| compound | space group | system | theory | remark | result | expt. |
|---|---|---|---|---|---|---|
| ScIrSi$_3$ | I4mm, No. 107 | - | SevenNet-0 (machine-learned potential) | - | bulk modulus 130 GPa | - |
| PtCuAl | F$\bar{4}$3m, No. 216 | - | WC | - | density of states within about 0.2 eV of the Fermi level 0.396 states/eV per atom; mean Fermi velocity 9.175 10⁵ m/s | - |
| TaZrN$_2$ | P$\bar{6}$m2, No. 187 | - | PBEsol | - | resistivity times mean free path, ρλ (in the basal plane) 18.72 10⁻¹⁶ Ω m²; resistivity times mean free path, ρλ (along c) 7.536 10⁻¹⁶ Ω m²; Poisson's ratio (Hill average) 0.263; longitudinal speed of sound in a polycrystal 6.929 km/s; transverse speed of sound in a polycrystal 3.929 km/s; elastic Debye temperature 584.0 K | - |
| ordered In$_{0.5}$Al$_{0.5}$Sb | P3m1, No. 156 | +1% uniaxial strain along [11-20] | PBEsol | - | hole mass (harmonic mean over directions) 0.079 m_e; energy relative to the unstrained cell 0.646 meV/atom; uniaxial stress, positive in tension 0.652 GPa | - |
| SmCr$_2$Fe$_4$Sb$_6$ | Cmcm, No. 63 | - | PBE | - | lattice constant a 8.907 Å; lattice constant b 19.14 Å; lattice constant c 5.606 Å | - |
| ScIn2GaO6 | R3 | +3% biaxial strain in the (0001) plane | MACE-MPA-0 (machine-learned potential) | - | volume 12 Å³ per atom | - |
| Cu$_2$HgSnS$_4$ | I$\bar{4}$2m, No. 121 | - | LDA | doubtful: it includes the strain energy of another functional's geometry | formation energy -0.4 eV per atom | - |
| HAsTe$_3$ | R$\bar{3}$, No. 148 | at 1 GPa | LDA | - | density of states within about 0.2 eV of the Fermi level 0.454 states/eV per atom | - |
| NaNdS2 | R-3m | - | PET-OMat-S+D3(BJ) (machine-learned potential) | without LO-TO splitting | highest zone-center phonon 267 cm⁻¹ | - |
| SnSi3 | P3m1 | - | LDA | - | volume 23 Å³ per atom | - |
| CdZn$_2$S$_3$ | I$\bar{4}$m2, No. 119 | +2% biaxial strain in the (001) plane | PBE0@PBE | - | theoretical band gap 3.2 eV | - |
| cesium lead iodide (CsPbI$_3$) | Pm$\bar{3}$m, No. 221 | on the lattice of CsPbBr3 | vdW-DF2 | - | shear modulus (Hill average) 11.50 GPa; Young's modulus (Hill average) 31.28 GPa; elastic constant C11 83.95 GPa; elastic constant C12 13.90 GPa; elastic constant C44 4.19 GPa | - |
| AgY$_2$Ge$_2$ | P4/mbm, No. 127 | +1% biaxial strain in the (100) plane | PBEsol | - | energy relative to the unstrained cell 1.943 meV/atom; mean in-plane stress, positive in tension 1.429 GPa | - |
| HfWRu$_2$ | Pmmm, No. 47 | - | SevenNet-l3i5 (machine-learned potential) | - | bulk modulus 207 GPa | - |
| ordered Mg$_{0.5}$Zn$_{0.5}$O | R$\bar{3}$m, No. 166 | -2% uniaxial strain along [0001] | HSEsol | - | theoretical smallest direct gap 4.124 eV | Mg0.5Zn0.5O (alloy, P63mc): band gap 4.5 eV (film) |
| zinc-blende InP | F-43m | +2.4% biaxial strain in the (001) plane, other dimensions held | SevenNet-l3i5+D3(BJ) (machine-learned potential) | - | energy relative to the unstrained cell 13.94 meV/atom; mean in-plane stress, positive in tension 3.395 GPa | - |